Compound, Symmetry, Case, Functional, Remark, Top optical phonon [cm-1], lab value
rutile VO2, P42/mnm, -, GGA-PBE, without LO-TO splitting, 662, "VO2 (low-temperature phase, P21/c): highest zone-centre phonon 710 cm⁻¹ (infrared-active, E perpendicular to a_m, infrared spectroscopy)"
Al2B2N2AsP, P-6m2, sheared by +3.6% between the [11-20] and [0001] axes, MACE-MPA-0+D3(BJ) (machine-learned potential), doubtful: it relaxed to a cell whose proportions differ from the given one's by over 8%; without LO-TO splitting, 839, -
FeAg3, Pm-3m, -, EAM (force field), not the ground state; without LO-TO splitting, 205, -
In, I41/amd, -, r2SCAN meta-GGA, without LO-TO splitting, 113, -
BeZnS2, P3m1, -, MACE-MPA-0 (machine-learned potential), without LO-TO splitting, 517, -
wurtzite InSb, P63mc, uniaxial [1-100] strain of +2.4%, PBE+D3, without LO-TO splitting, 173, "unstrained InSb (zincblende, F-43m): highest zone-centre phonon 179.6 cm⁻¹ (300 K, polarized micro-Raman)"
In2SeS, -, 2D form, DFT-LDA, without LO-TO splitting, 283, -
Ag2Ga3, P-3m1, -, GGA-PBE, without LO-TO splitting, 152, -